crystal & symmetry & system & functional & remark & result & measured \\
\hline
FeCo2NiB4 & Pm & -1% biaxial strain in the (010) plane & MS2 & doubtful & density of states within about 0.2 eV of the Fermi level 0.179 states/eV per atom & - \\
Nb1 O4 V1 & I4$_{1}$md, tetragonal & - & GGA-PBEsol & - & volume 10.8 Å³ per atom & - \\
Re1 S2 Te2 Zr1 & P$\bar{6}$m2, hexagonal & - & LDA & - & volume 21.9 Å³ per atom & - \\
ordered Mg$_{0.5}$Zn$_{0.5}$Se & P3m1, trigonal & - & AM05 & - & volume 24.5 Å³ per atom & - \\
Al1 In5 P6 & Cm, monoclinic & ε = -3% along [001], all other strain components zero & GGA-PBEsol & - & hole mass (harmonic mean over directions) 0.185 m_e; energy relative to the unstrained cell 8.876 meV/atom; uniaxial stress, positive in tension -3.918 GPa & - \\
Ba2TiSnO6 & P4/mmm & at 9 GPa & r²SCAN & doubtful & hole mass (harmonic mean over directions) 1.435 m_e & - \\
Ca1 P1 Sb1 Zn2 & Pmmm, orthorhombic & - & GGA-PBEsol & - & volume 22.2 Å³ per atom & - \\
VW2SiGe5 & Cm & - & r2SCAN+SOC & doubtful: it includes the strain energy of another functional's geometry & energy of formation 0.01 eV per atom & - \\
Ta3Sn & Pm-3n & +2.4% biaxial strain in the (001) plane & GGA-PBEsol & - & volume 18.8 Å³ per atom & unstrained Ta3Sn (Pm-3n): volume = 18.36 Å³/atom (diffraction) \\
tin ditelluride (SnTe$_{2}$) & Fd$\bar{3}$m, cubic & - & GGA-PBEsol & - & volume 30.4 Å³ per atom & - \\
T-phase BFO & - & (001) plane strained biaxially by +3% & rev-vdW-DF2 & - & strain normal to the (001) plane -4.411 % & - \\
Ba1 Hf1 O6 Sr1 Ti1 & I$\bar{4}$, tetragonal & (110) plane strained biaxially by -2% & GGA-PBEsol & - & lattice constant c 7.910 Å; density 7.176 g/cm³; mean distance to the nearest neighbour 2.101 Å; shortest distance from Ti to its first shell of neighbours 1.916 Å; longest distance from Ti to its first shell of neighbours 2.001 Å; strain normal to the (110) plane 1.264 % & - \\